OFR2 predicts that AlGa₂InP₄ (space group I-42m) has an atomic volume of 21.3 A^3/atom.
GGA-PBEsol gives C₆NbSi₃Ta₂ (space group P3m1) an atomic volume of 12.1 A^3/atom.
GGA-PBEsol predicts that C₂HfNb (space group R-3m) (biaxially strained by +3% in the (11-20) plane) has an atomic volume of 12.1 A^3/atom.
r2SCAN meta-GGA gives FeINaO₆ (space group P312) an atomic volume of 12.3 A^3/atom.
Stillinger-Weber (force field) predicts that ZnCd3Hg2Se4Te2 (space group Cm) has an atomic volume of 28.7 A^3/atom.
r2SCAN meta-GGA gives fergusonite lutetium niobate an atomic volume of 11.9 A^3/atom.
SevenNet-l3i5 (machine-learned potential) gives CuSSe₂SnY (space group Cc) (biaxially strained by +2.4% in the (100) plane) an atomic volume of 24.9 A^3/atom.
HSE06 hybrid DFT gives Ag₂MnPbTe₄ (space group I-42m) an atomic volume of 34.1 A^3/atom.
vdW-DF-cx predicts that ZrPtPdAu (space group Pmmm) has an atomic volume of 16.7 A^3/atom.
r2SCAN+SOC gives GeIn₃La₂ (space group Pmm2) an atomic volume of 27.9 A^3/atom.
GGA-PBEsol predicts that LaNaSe₂ (space group R-3m) has an atomic volume of 27.7 A^3/atom.
SevenNet-0+D3(BJ) (machine-learned potential) predicts that Zn5S4Te (space group R3m) has an atomic volume of 21.1 A^3/atom.
PET-OMat-S (machine-learned potential) predicts that AlIn₅P₆ (space group P-31m) has an atomic volume of 20.8 A^3/atom.
GGA-PBEsol predicts that AuLi₃ (space group Pm-3m) has an atomic volume of 15.1 A^3/atom. Experiment gives AuLi3 (Fm-3m) a volume of 15.64 Å³/atom (diffraction).
vdW-DF-cx gives TiPd2Cd (space group P4/mmm) an atomic volume of 16.2 A^3/atom.
GGA-PBEsol predicts that CsAlSe3 (space group Cc) (+1.6% biaxial strain in the (001) plane) (remark: doubtful: two programs disagree under PBEsol) has an atomic volume of 32.9 A^3/atom.
rVV10 gives tin telluride (SnTe) (space group Pnma) (under 1 GPa) an atomic volume of 32.8 A^3/atom. Measurements on SnTe (Fm-3m) at ambient pressure find a volume of 31.55 Å³/atom (diffraction).
LAK gives Ga₃Ge₂NiSc₃ (space group P-62m) (remark: doubtful: the cell isn't fully relaxed) an atomic volume of 17.3 A^3/atom.
MACE-MPA-0 (machine-learned potential) predicts that HfSi₄W₂Zr (space group Pm) has an atomic volume of 15.8 A^3/atom.
MEAM (force field) predicts that CSi₅ (space group I-4m2) (under 10 GPa) has an atomic volume of 15.5 A^3/atom.
HSE06 hybrid DFT gives AsKLi₂S₄ (space group I-42m) an atomic volume of 22.6 A^3/atom.
PET-OMat-S (machine-learned potential) gives Al₄GdY (space group F-43m) an atomic volume of 20.5 A^3/atom.
r2SCAN meta-GGA gives Cu₂S₃ (space group Fdd2) an atomic volume of 17.9 A^3/atom.
PET-MAD-S 1.6 (machine-learned potential) gives Pb5Se4Te (space group R-3m) an atomic volume of 30.7 A^3/atom.
HSE06 hybrid DFT predicts that IrSn₂ (space group Fm-3m) has an atomic volume of 21.3 A^3/atom. When it is measured, the volume is 21.22 Å³/atom (diffraction).
PET-MAD-S 1.6+D3(BJ) (machine-learned potential) predicts that SrCaPBr (space group R3m) has an atomic volume of 28.9 A^3/atom.
r2SCAN meta-GGA gives F₄ORb₂STe (space group Cm) an atomic volume of 20.2 A^3/atom.
AM05 predicts that Ag₂InPt (space group I-4m2) has an atomic volume of 17.2 A^3/atom.
GGA-PBEsol gives As₅BGa₄ (space group R3m) (+0.5% axial strain in the [11-20] direction) an atomic volume of 20.9 A^3/atom.
GGA-PBEsol gives quartz (silica) (space group P3₂21) an atomic volume of 12.9 A^3/atom. Experimentally, SiO2 (P3221) has a volume of 12.58 Å³/atom (298 K, diffraction).
MACE-MPA-0 (machine-learned potential) predicts that NiRu₂W (space group P4/mmm) (-1% axial strain in the [001] direction) has an atomic volume of 13.5 A^3/atom.
DFT-LDA gives AsBaCa₂P (space group P4mm) an atomic volume of 33.8 A^3/atom.